PET-OMat-S (machine-learned potential) gives BeZnSnPbBi4 (I-4) a volume of 34.6 Å³/atom. GGA-PBEsol predicts that indium monophosphide (Cmc2_1, #36) has a volume of 25.4 Å³/atom. As measured, InP (F-43m) has a volume of 25.41 Å³/atom (diffraction). rev-vdW-DF2 gives Ge2Sn2S3Se (R3m) a volume of 24.2 Å³/atom. SOGGA11 predicts that MgSe2 (I4/mcm, #140) has a volume of 20.1 Å³/atom. GGA-PBEsol gives scheelite-type lutetium vanadate (I4_1/a, #88) (+1.2% biaxial strain in the (110) plane) a volume of 11.3 Å³/atom. As measured, unstrained LuVO4 (I41/amd) has a volume of 12.80 Å³/atom (298 K, diffraction). mBEEF gives Ni3VSe4 (P-43m, #215) a volume of 20.0 Å³/atom. r²SCAN predicts that AlPt2CaSr (Imm2, #44) has a volume of 22.6 Å³/atom. AM05 gives AgPt (Pm-3m, #221) a volume of 15.7 Å³/atom. PET-OMAD-S (machine-learned potential) gives Al3MgBa (I-4m2, #119) a volume of 24.5 Å³/atom. SevenNet-0+D3(BJ) (machine-learned potential) predicts that Sn2CdCaO6 (Imm2, #44) has a volume of 12.7 Å³/atom. GGA-PBEsol gives HfTaPt10 (C2/m) (-2% biaxial strain in the (001) plane) a volume of 15.2 Å³/atom. HSE gives FeInCaF6 (P312, #149) a volume of 18.4 Å³/atom.